{"compound": "ScAt3", "space_group": "Cmcm, orthorhombic", "method": "HSE06+D3(BJ)", "computed bandgap energy [eV]": 1.93}
{"compound": "WP2", "space_group": "Cmc21", "system": "+1% biaxial strain in the (100) plane", "method": "r2SCAN", "mean atomic volume [Å³/atom]": 15.0, "expt.": "unstrained WP2 (Cmc21): volume 14.64 Å³/atom (diffraction)"}
{"compound": "MoSi2-type Au2Al", "space_group": "I4/mmm", "system": "+3% biaxial strain in the (110) plane, other dimensions held", "method": "r2SCAN", "mean density of states in a window of roughly ±0.2 eV centred on E_F [states/eV per atom]": 0.226, "⟨v_F⟩ [10⁵ m/s]": 12.33, "strain energy [meV per atom]": 27.30, "avg. in-plane stress (+ = tension) [GPa]": 7.983}
{"compound": "SrCuAgGeS3Se", "space_group": "P1", "system": "at 8 GPa", "method": "HISS", "remark": "without LO-TO splitting", "top zone-centre optical mode [cm-1]": 457}
{"compound": "SrAu2Ga", "space_group": "R-3m, rhombohedral", "method": "PBEsol", "mean density of states in a window of roughly ±0.2 eV centred on E_F [states/eV per atom]": 0.443, "⟨v_F⟩ [10⁵ m/s]": 7.864, "G_Hill [GPa]": 24.25, "Hill Young's modulus E_H [GPa]": 64.32, "Poisson's ratio (Hill)": 0.326, "polycrystalline longitudinal sound velocity [km s⁻¹]": 3.084}
{"compound": "ordered Cd0.8Hg0.2S0.2Te0.8", "space_group": "R3m, rhombohedral", "method": "r2SCAN", "remark": "without LO-TO splitting", "top zone-centre optical mode [cm-1]": 265}
{"compound": "ilmenite-type ZnSnO3", "space_group": "R-3", "method": "HSE06", "remark": "without LO-TO splitting", "top zone-centre optical mode [cm-1]": 646}
{"compound": "Li2BeSnSe4", "space_group": "I-4, tetragonal", "method": "TM", "remark": "doubtful", "conduction-band effective mass [m0]": 0.34}
{"compound": "CaB2SiO6", "space_group": "R-3", "method": "PBEsol", "mean atomic volume [Å³/atom]": 9.4}
{"compound": "BaPtIn3", "space_group": "I4mm", "method": "HSE06", "lowest optical-branch frequency at the BZ center (negative for an imaginary mode) [cm-1]": 50.79}
{"compound": "TiHf3SSe7", "space_group": "P3m1", "method": "r²SCAN+D3(BJ)", "remark": "without LO-TO splitting", "top zone-centre optical mode [cm-1]": 313}
{"compound": "LiTiRhSn", "space_group": "F-43m", "method": "PBEsol", "lowest optical-branch frequency at the BZ center (negative for an imaginary mode) [cm-1]": 189.8, "mean high-frequency relative permittivity": 20.80, "polarization-averaged long-wavelength refractive index": 4.561, "extraordinary minus ordinary refractive index": 0.000}
{"compound": "Cs2Ag2HfSe2S2", "space_group": "C2", "method": "MACE-MPA-0 (machine-learned potential)", "compression modulus [GPa]": 22}
{"compound": "B7N6P", "space_group": "R3m, rhombohedral", "method": "PET-OMat-S (machine-learned potential)", "compression modulus [GPa]": 309}
{"compound": "Ta5V", "space_group": "P4/mmm, tetragonal", "method": "r²SCAN+D3(BJ)-ATM", "mean atomic volume [Å³/atom]": 17.1}
{"compound": "τ-MnAl", "system": "-1% uniaxial strain along [100]", "method": "HISS", "remark": "doubtful", "mean atomic volume [Å³/atom]": 16.3}
{"compound": "BaPd3Ga2", "space_group": "P6/mmm", "method": "HSE06", "computed bandgap energy [eV]": 0.00}
{"compound": "Cu2HgGeSTe2Se", "space_group": "Cm, monoclinic", "method": "PBEsol", "θ_D from the mean sound velocity [K]": 212.0}
{"compound": "Y6Zn4GaSn", "space_group": "C2/m, monoclinic", "method": "PBEsol", "mean atomic volume [Å³/atom]": 22.5}
{"compound": "MgFe2O3", "space_group": "C2/m, monoclinic", "method": "HSE06", "remark": "not the ground state; doubtful", "computed bandgap energy [eV]": 2.67}
{"compound": "NbW3CN3", "space_group": "Amm2", "method": "PBEsol", "lowest optical-branch frequency at the BZ center (negative for an imaginary mode) [cm-1]": 128.5, "electron-phonon interaction constant lambda": 0.597, "300 K electron mean free path [nm]": 5.651}
{"compound": "Fe8Al", "space_group": "I4/mmm, tetragonal", "method": "PBEsol", "transverse sound velocity v_t of the polycrystalline aggregate [km s⁻¹]": 3.668, "θ_D from the mean sound velocity [K]": 547.5}
{"compound": "SrZnO2", "space_group": "R-3m", "method": "vdW-DF", "computed min. direct gap [eV]": 2.728, "expt.": "SrZnO2 (Pnma): band gap 3.95 eV (nanostructure, optical absorption edge)"}
{"compound": "ordered Zr0.5Ti0.5Se2.5S0.5", "space_group": "Pm, monoclinic", "method": "rVV10", "mean atomic volume [Å³/atom]": 23.1}